Simulation summary

LaLuAl2O6 (space group Pmma)
functional: PBE
lattice constant a: 7.522 Å
unit cell dimension b: 5.313 Å
unit-cell parameter c: 5.331 Å
volumetric mass density: 7.231 g/cm3
average nearest-neighbour interatomic distance: 1.989 Å

ordered W$_{0.5}$Mo$_{0.5}$O$_3$ (space group P4cc), at a pressure of 2.5 GPa
functional: PBEsol
lattice constant a: 5.148 Å
unit-cell parameter c: 7.858 Å
volumetric mass density: 5.992 g/cm3
average nearest-neighbour interatomic distance: 1.816 Å

HfZr$_5$Ti$_4$Si$_6$ (space group Amm2)
functional: PBE
lattice constant a: 5.322 Å
unit cell dimension b: 13.48 Å
unit-cell parameter c: 7.802 Å
volumetric mass density: 5.904 g/cm3
average nearest-neighbour interatomic distance: 2.700 Å
shortest center-to-vertex distance in the Si coordination polyhedron: 2.708 Å

KMn$_3$F$_7$ (space group Imma)
functional: PBE+U
lattice constant a: 7.447 Å
unit cell dimension b: 11.26 Å
unit-cell parameter c: 7.731 Å

L11 PtCu, at a pressure of 6 GPa
functional: PBEsol
lattice constant a: 2.675 Å
unit-cell parameter c: 12.65 Å
volumetric mass density: 16.43 g/cm3
average nearest-neighbour interatomic distance: 2.614 Å
shortest center-to-vertex distance in the Pt coordination polyhedron: 2.614 Å
longest Pt bond length in the first coordination shell: 2.675 Å
measured: PtCu (L1_1 (rhombohedral, ordered), R-3m) at ambient pressure: a = 2.7, c = 12.9 Å; PtCu (rhombohedral mineral, R-3m) at ambient pressure: density 15.63 g/cm³ (calculated from X-ray cell)

Sr$_4$VRe$_2$O$_{12}$ (space group R$\bar{3}$)
functional: PBE+U
lattice constant a: 5.606 Å
unit-cell parameter c: 27.13 Å

ordered Zr$_{0.5}$Ti$_{0.5}$N (space group C2/m)
functional: PBE
lattice constant a: 13.71 Å
unit cell dimension b: 3.135 Å
unit-cell parameter c: 6.267 Å
volumetric mass density: 6.353 g/cm3
average nearest-neighbour interatomic distance: 2.173 Å
conventional unit cell angle β: 103.3 deg

W2SeTe3 (space group P3m1), -1.6% biaxial strain in the (0001) plane
functional: rev-vdW-DF2
lattice constant a: 3.430 Å
unit-cell parameter c: 13.97 Å
volumetric mass density: 9.675 g/cm3
average nearest-neighbour interatomic distance: 2.672 Å
shortest center-to-vertex distance in the Se coordination polyhedron: 2.561 Å
longest Se bond length in the first coordination shell: 2.561 Å

zinc metasilicate (space group Cm), ε_[001] = +1%, uniaxial
functional: PBEsol
lattice constant a: 11.89 Å
unit cell dimension b: 2.806 Å
unit-cell parameter c: 6.258 Å
volumetric mass density: 4.727 g/cm3
average nearest-neighbour interatomic distance: 1.738 Å
shortest center-to-vertex distance in the Si coordination polyhedron: 1.610 Å
measured: unstrained ZnSiO3 (amorphous): density 3.86 g/cm³ (glass)

potassium hexachlorotungstate(IV) (space group Fm$\bar{3}$m)
functional: r²SCAN
lattice constant a: 9.772 Å
volumetric mass density: 3.379 g/cm3
average nearest-neighbour interatomic distance: 2.610 Å
shortest center-to-vertex distance in the Cl coordination polyhedron: 2.368 Å
longest Cl bond length in the first coordination shell: 2.368 Å
measured: a = 9.88 Å (K2PtCl6 type)

PbCaTi2O6 (space group P4/mmm), at 3 GPa
functional: PBE
lattice constant a: 3.902 Å
unit-cell parameter c: 7.815 Å
volumetric mass density: 6.127 g/cm3
average nearest-neighbour interatomic distance: 2.100 Å
shortest center-to-vertex distance in the O coordination polyhedron: 1.912 Å
longest O bond length in the first coordination shell: 1.995 Å

Ba$_4$MnNiO$_6$ (space group Cc)
functional: PBE+U
lattice constant a: 5.871 Å
unit cell dimension b: 11.63 Å
unit-cell parameter c: 12.68 Å
conventional unit cell angle β: 94.00 deg

W$_2$MoSi$_6$ (space group C222), at a pressure of 16 GPa
functional: PBEsol
lattice constant a: 4.480 Å
unit cell dimension b: 7.767 Å
unit-cell parameter c: 6.473 Å
volumetric mass density: 9.322 g/cm3
average nearest-neighbour interatomic distance: 2.507 Å
shortest center-to-vertex distance in the Mo coordination polyhedron: 2.515 Å

CdZn$_3$S$_2$Se$_2$ (space group P3m1)
functional: PBE
lattice constant a: 4.026 Å
unit-cell parameter c: 13.24 Å
volumetric mass density: 4.742 g/cm3
average nearest-neighbour interatomic distance: 2.421 Å

4H-SnSe2 (space group P63mc), -4.5% biaxial strain in the (0001) plane
functional: PBE+D3(BJ)
lattice constant a: 3.666 Å
unit-cell parameter c: 12.48 Å
volumetric mass density: 6.326 g/cm3
average nearest-neighbour interatomic distance: 2.686 Å
shortest center-to-vertex distance in the Se coordination polyhedron: 2.685 Å
longest Se bond length in the first coordination shell: 2.686 Å
measured: unstrained SnSe2 (trigonal, P-3m1): density 6.01 g/cm³

CsVBr3 (space group P63/mmc), spins ferromagnetic
functional: PBEsol
lattice constant a: 7.445 Å
unit-cell parameter c: 6.384 Å
volumetric mass density: 4.591 g/cm3
average nearest-neighbour interatomic distance: 2.825 Å
measured: CsVBr3 (P63/mmc): a = 7.57, c = 6.32 Å (diffraction)

GeBi$_3$SbTe$_7$ (space group P3m1), ε$_{biax}$ = +2.4% in the (0001) plane
functional: r²SCAN+rVV10
lattice constant a: 4.443 Å
unit-cell parameter c: 23.72 Å
volumetric mass density: 7.021 g/cm3
average nearest-neighbour interatomic distance: 3.075 Å
shortest center-to-vertex distance in the Te coordination polyhedron: 3.029 Å
longest Te bond length in the first coordination shell: 3.280 Å

In$_3$GaPSb$_3$ (space group Pmm2), ε_[001] = +3.6%, uniaxial
functional: PBE
lattice constant a: 4.435 Å
unit cell dimension b: 4.468 Å
unit-cell parameter c: 13.16 Å
volumetric mass density: 5.158 g/cm3
average nearest-neighbour interatomic distance: 2.734 Å
shortest center-to-vertex distance in the In coordination polyhedron: 2.663 Å

W$_2$Nb$_2$Se$_7$Te (space group Pm)
functional: r²SCAN+D3(BJ)
lattice constant a: 5.904 Å
unit cell dimension b: 3.408 Å
unit-cell parameter c: 13.04 Å
volumetric mass density: 7.807 g/cm3
average nearest-neighbour interatomic distance: 2.559 Å
conventional unit cell angle β: 90.14 deg

copper germanide (space group Pm$\bar{3}$m)
functional: PBE
lattice constant a: 3.726 Å
volumetric mass density: 8.449 g/cm3
average nearest-neighbour interatomic distance: 2.635 Å

OsRuAs$_4$ (space group P2/m), ε_[001] = +0.75%, uniaxial
functional: PBE
lattice constant a: 5.465 Å
unit cell dimension b: 3.029 Å
unit-cell parameter c: 6.293 Å
volumetric mass density: 9.420 g/cm3
average nearest-neighbour interatomic distance: 2.477 Å
shortest center-to-vertex distance in the As coordination polyhedron: 2.475 Å

In$_4$Al$_3$P$_3$As$_4$ (space group R3m)
functional: PBEsol
lattice constant a: 4.117 Å
unit-cell parameter c: 70.62 Å
volumetric mass density: 4.483 g/cm3
average nearest-neighbour interatomic distance: 2.468 Å
shortest center-to-vertex distance in the As coordination polyhedron: 2.495 Å
longest As bond length in the first coordination shell: 2.635 Å

Hf3ZrN2 (space group Amm2), -1.5% biaxial strain in the (100) plane
functional: PBE
lattice constant a: 3.294 Å
unit cell dimension b: 7.439 Å
unit-cell parameter c: 7.507 Å
volumetric mass density: 11.82 g/cm3
average nearest-neighbour interatomic distance: 2.202 Å
shortest center-to-vertex distance in the N coordination polyhedron: 2.195 Å

SnMgO2 (space group P4mm), at 8 GPa
functional: PBE+D3(BJ)
lattice constant a: 3.807 Å
unit-cell parameter c: 3.866 Å
volumetric mass density: 5.185 g/cm3
average nearest-neighbour interatomic distance: 2.036 Å
shortest center-to-vertex distance in the Sn coordination polyhedron: 2.187 Å
longest Sn bond length in the first coordination shell: 2.187 Å